{"formula": "Ba2LaTi3O9", "sg": "P-3m1", "xc": "LDA", "near-Fermi-level density of states (DOS, window half-width ≈ 0.4 eV) [states/eV per atom]": 0.195}
{"formula": "Ti₂CrN₃", "sg": "Immm, no. 71", "xc": "PBEsol", "near-Fermi-level density of states (DOS, window half-width ≈ 0.4 eV) [states/eV per atom]": 0.401, "spin polarization around the Fermi energy [%]": -9.85, "maximum local spin moment [μB]": 1.752, "ΔE relative to the C2/m configuration [meV per atom]": -9.600}
{"formula": "HfZrO₂", "sg": "P321, no. 150", "xc": "LAK", "near-Fermi-level density of states (DOS, window half-width ≈ 0.4 eV) [states/eV per atom]": 0.022}
{"formula": "LiAlTaP₃", "sg": "Ama2, no. 40", "case": "[001], [010] shear strain component = +3%", "xc": "LDA", "near-Fermi-level density of states (DOS, window half-width ≈ 0.4 eV) [states/eV per atom]": 0.302}
{"formula": "Mo2CoNiSi8", "sg": "P2/m", "xc": "LDA", "near-Fermi-level density of states (DOS, window half-width ≈ 0.4 eV) [states/eV per atom]": 0.353}
{"formula": "TiW2NbO8", "sg": "P2/m", "case": "+3% biaxial strain in the (010) plane", "xc": "PBEsol", "near-Fermi-level density of states (DOS, window half-width ≈ 0.4 eV) [states/eV per atom]": 0.461, "E(ε) − E(0) [meV per atom]": 28.39, "average in-plane stress (tensile positive) [GPa]": 13.62}
{"formula": "NbSTe", "sg": "F-43m", "xc": "PBE+SOC", "near-Fermi-level density of states (DOS, window half-width ≈ 0.4 eV) [states/eV per atom]": 0.661}
{"formula": "Nb₄MnC₂S₄", "sg": "P2/m, no. 10", "xc": "LDA", "near-Fermi-level density of states (DOS, window half-width ≈ 0.4 eV) [states/eV per atom]": 0.466, "spin polarization around the Fermi energy [%]": -12.59, "maximum local spin moment [μB]": 1.401}
{"formula": "Al₈P₂N₃Sb₃", "sg": "P3m1, no. 156", "xc": "r²SCAN", "near-Fermi-level density of states (DOS, window half-width ≈ 0.4 eV) [states/eV per atom]": 0.235}
{"formula": "ZrTi₇N₄", "sg": "Amm2, no. 38", "case": "-2% strain applied along the [001] axis", "xc": "PBEsol", "near-Fermi-level density of states (DOS, window half-width ≈ 0.4 eV) [states/eV per atom]": 0.532}
{"formula": "GdFeO3-type SrRuO₃", "case": "[010], [001] shear strain component = +1.5%", "experiment": "unstrained SrRuO3 (Pnma): ordered moment = 1.4 μB (for Ru, neutron powder diffraction)", "xc": "PBEsol", "near-Fermi-level density of states (DOS, window half-width ≈ 0.4 eV) [states/eV per atom]": 0.496, "spin polarization around the Fermi energy [%]": -26.50, "maximum local spin moment [μB]": 1.023, "E(ε) − E(0) [meV per atom]": 0.594, "shear stress [GPa]": 1.052}
{"formula": "HfZrN2", "sg": "Amm2", "xc": "PBEsol", "near-Fermi-level density of states (DOS, window half-width ≈ 0.4 eV) [states/eV per atom]": 0.250}
{"formula": "In₂NiAg₂Cu₇", "sg": "Pmm2, no. 25", "xc": "r2SCAN+rVV10", "near-Fermi-level density of states (DOS, window half-width ≈ 0.4 eV) [states/eV per atom]": 0.359}
{"formula": "Zr₃TiNb₂N₆", "sg": "Pm, no. 6", "xc": "PBEsol", "near-Fermi-level density of states (DOS, window half-width ≈ 0.4 eV) [states/eV per atom]": 0.382}
{"formula": "HfNbGe₂O₈", "sg": "P4̄m2, no. 115", "case": "at the lattice parameters of HfNbTi₂O₈", "xc": "PBE", "near-Fermi-level density of states (DOS, window half-width ≈ 0.4 eV) [states/eV per atom]": 0.171}
{"formula": "SrLiSn", "sg": "P6₃/mmc, no. 194", "case": "(0001) in-plane biaxial strain of +1.5%", "xc": "TPSS", "remark": "doubtful", "near-Fermi-level density of states (DOS, window half-width ≈ 0.4 eV) [states/eV per atom]": 0.220}
{"formula": "Mn₂FeTe₃", "sg": "R32, no. 155", "case": "(0001) in-plane biaxial strain of -2.25%", "xc": "PBE", "near-Fermi-level density of states (DOS, window half-width ≈ 0.4 eV) [states/eV per atom]": 1.011, "spin polarization around the Fermi energy [%]": -38.05, "maximum local spin moment [μB]": 3.611, "E(ε) − E(0) [meV per atom]": 5.342, "average in-plane stress (tensile positive) [GPa]": -1.791}
{"formula": "In3Ag5O4", "sg": "Cmmm", "xc": "PBEsol", "near-Fermi-level density of states (DOS, window half-width ≈ 0.4 eV) [states/eV per atom]": 0.174}
{"formula": "W₂MoReS₈", "sg": "Pmm2, no. 25", "case": "(010) in-plane biaxial strain of +1.5%", "xc": "LDA", "near-Fermi-level density of states (DOS, window half-width ≈ 0.4 eV) [states/eV per atom]": 0.242}
{"formula": "Na₅InGe₂", "sg": "P2₁/m, no. 11", "xc": "PBE+D3", "remark": "doubtful: the average over energy may be far from the value at the Fermi level itself, and can even change the other way", "near-Fermi-level density of states (DOS, window half-width ≈ 0.4 eV) [states/eV per atom]": 0.169}
{"formula": "Hf₅N₅O₂", "sg": "C2/m, no. 12", "case": "-1.5% strain applied along the [010] axis", "xc": "r²SCAN", "near-Fermi-level density of states (DOS, window half-width ≈ 0.4 eV) [states/eV per atom]": 0.093, "longitudinal stress in uniaxial tension (+) or compression (−) [GPa]": -8.257}
{"formula": "GeSi5C5Sn", "sg": "P3m1", "case": "+2.4% biaxial strain in the (0001) plane", "xc": "LDA", "near-Fermi-level density of states (DOS, window half-width ≈ 0.4 eV) [states/eV per atom]": 0.165}
{"formula": "hexagonal Mg2Ni", "sg": "P6222", "xc": "LDA", "near-Fermi-level density of states (DOS, window half-width ≈ 0.4 eV) [states/eV per atom]": 0.498}
{"formula": "CrMoN2", "sg": "P-3m1", "case": "P-3m1 order with 25% unlike pairs", "xc": "PBEsol", "remark": "doubtful: the cells may differ in a second way, such as a distortion that only some of them made, so their differences needn't come from the stated change", "near-Fermi-level density of states (DOS, window half-width ≈ 0.4 eV) [states/eV per atom]": 0.648, "ΔE relative to the Cm configuration [meV per atom]": -10.98}
{"formula": "W₂MoReTe₈", "sg": "Pm, no. 6", "xc": "PBE+D3(BJ)", "near-Fermi-level density of states (DOS, window half-width ≈ 0.4 eV) [states/eV per atom]": 0.392}
{"formula": "Ge₅C₇", "sg": "P3m1, no. 156", "xc": "PBE", "near-Fermi-level density of states (DOS, window half-width ≈ 0.4 eV) [states/eV per atom]": 0.144}
{"formula": "Mg2LaCo9", "sg": "R-3m", "xc": "LAK", "near-Fermi-level density of states (DOS, window half-width ≈ 0.4 eV) [states/eV per atom]": 0.828}
{"formula": "Chevrel-phase NaMo₆Se₈", "case": "P = 4 GPa", "xc": "PBEsol", "near-Fermi-level density of states (DOS, window half-width ≈ 0.4 eV) [states/eV per atom]": 0.535}
{"formula": "V₂WC₃", "sg": "P6̄2c, no. 190", "case": "at the lattice parameters of V₂WN₃", "xc": "PBEsol", "near-Fermi-level density of states (DOS, window half-width ≈ 0.4 eV) [states/eV per atom]": 0.705}
{"formula": "ReSO6", "sg": "I4/mmm", "case": "at 7.5 GPa", "xc": "PBE", "near-Fermi-level density of states (DOS, window half-width ≈ 0.4 eV) [states/eV per atom]": 0.273}
{"formula": "TiWN2", "sg": "P-6m2", "case": "P-6m2 order with 8% unlike pairs", "xc": "MS2", "near-Fermi-level density of states (DOS, window half-width ≈ 0.4 eV) [states/eV per atom]": 0.541}
{"formula": "TiW₃C₂", "sg": "P6₃/mmc, no. 194", "case": "at the lattice parameters of HfW₃C₂", "xc": "BLYP", "near-Fermi-level density of states (DOS, window half-width ≈ 0.4 eV) [states/eV per atom]": 0.831}